Simulation summary

In2Ga2As3Sb (Cm) by GGA-PBEsol → volume per atom 27 A^3/atom
Zr2Cr2CN3 (Imm2), no spin by r²SCAN → DOS near EF (about ±0.4 eV) 0.531 states/eV per atom
tetragonal LiCd2AlTe4 (I-42m, #121) by DFT-LDA → me* 0.13 m₀
monoclinic Pd4In3Sn3 (P2/c, #13) by r²SCAN → ⟨dNN⟩ (Pd site, 11-fold coordination) 2.931 Å
rhombohedral AgInSb (R3m, #160) by PET-OMAD-S (machine-learned potential) → Voigt–Reuss–Hill shear modulus 6.01 GPa, Young's modulus (Voigt–Reuss–Hill average) 17.42 GPa, elastic constant C11 60.85 GPa, elastic constant C12 50.51 GPa, elastic constant C13 62.91 GPa, elastic constant C33 87.04 GPa
rhombohedral La2AlTe (R-3m, #166) by GGA-PBEsol → B0 51 GPa
hexagonal Y3RuTl3Ge2 (P-62m, #189) by PET-MAD-S 1.6 (machine-learned potential) → formation enthalpy -0.5 eV per atom
orthorhombic ordered Hg0.5Zn0.5Se (Ima2, #46) by PET-OMat-S (machine-learned potential) → formation enthalpy -0.4 eV per atom
monoclinic AsSb3S3Te3 (Pm, #6) by HSE06+D3(BJ) (remark: doubtful: it includes the strain energy of another functional's geometry) → formation enthalpy -0.1 eV per atom
tetragonal MoRu5Si4 (P4/mmm, #123) by MACE-MPA-0 (machine-learned potential) → elastic constant C44 109.2 GPa, isotropic Poisson ratio (VRH) 0.314, longitudinal sound speed in the polycrystalline material 7.274 km s⁻¹, S-wave velocity of the polycrystalline material 3.785 km s⁻¹, Debye temperature from elastic constants 535.6 K
tetragonal RbMnAs (P4/nmm, #129) by BEEF-vdW (remark: doubtful: this method may have relaxed the cell to another structure than the given one) → DOS near EF (about ±0.2 eV) 0.347 states/eV per atom, maximum site-projected spin moment 3.717 Bohr magnetons; vs observed: ordered moment 4.05 μB (for Mn, at 10.6 K, by neutron diffraction)
hexagonal Os3Ge (P63/mmc, #194) by TASK → DOS near EF (about ±0.2 eV) 1.026 states/eV per atom